Computed values

| compound | space group | case | experiment | theory | mean atomic volume [Å^3/atom] |
|---|---|---|---|---|---|
| Tl₃FeI₅ | Ibam | - | - | r²SCAN+U+rVV10 | 36.9 |
| WFeSi₂ | Pbam | - | - | r2SCAN | 12.3 |
| Sb2SiS5 | C2/c | - | - | r²SCAN+rVV10 | 26.0 |
| Ir₂AsO₅ | C2/m | - | - | r²SCAN+rVV10 | 12.1 |
| CaZnS₂ | Cmc2₁ | - | - | r2SCAN | 20.7 |
| BiPO₄ | C2/c | - | BiPO4 (P21/m): volume 13.44 Å³/atom (diffraction) | r2SCAN | 11.8 |
| LuMn2Ge2 | I4/mmm | - | - | r2SCAN | 17.2 |
| Li₂CrSi₄O₁₀ | P1̄ | - | - | r²SCAN+U+rVV10 | 11.4 |
| NaV2O4 | Pnma | - | NaV2O4 (C2/c): volume 11.58 Å³/atom (293 K, diffraction) | r²SCAN+U | 10.1 |
| Cr₃CAs | Cmcm | - | - | r2SCAN | 12.6 |
| HgGeMoBr₆ | P1̄ | - | - | r²SCAN+rVV10 | 31.1 |
| Mn₄Al₂B₄O₁₂Te | I4̄2m | - | - | r²SCAN+U | 12.1 |
| LaSbO₃ | Pnma | - | - | HSE06 | 16.7 |
| Ti₃BC₂ | Cmcm | - | - | r2SCAN | 10.4 |
| AuIn₂GaO₅ | P6₃/mmc | - | - | r2SCAN | 12.9 |
| NiCo3S4 | P-3m1 | - | - | r²SCAN+rVV10 | 13.7 |
| Pu5AgHg2 | I4/mcm | - | - | r2SCAN | 27.7 |
| Co₂MnO₄ | Imma | - | - | r²SCAN+U | 10.1 |
| RuSe2 | Pnnm | no spin | RuSe2 (Pa-3): volume 17.42 Å³/atom (diffraction) | r²SCAN+rVV10 | 18.2 |
| MgGeTeO₆ | P312 | - | - | r²SCAN+U+rVV10 | 10.7 |
| Ge₅C₂F₂ | P1 | - | - | r²SCAN+rVV10 | 18.0 |
| Bi₂Co₂O₅ | Ima2 | - | - | r²SCAN+U+rVV10 | 14.0 |
| Ta₂₄Os₅Au₃ | P4/mmm | - | - | r2SCAN | 17.0 |
| ordered Ge₀.₅Si₀.₅Se₂ | P4̄2m | - | - | r²SCAN+rVV10 | 25.4 |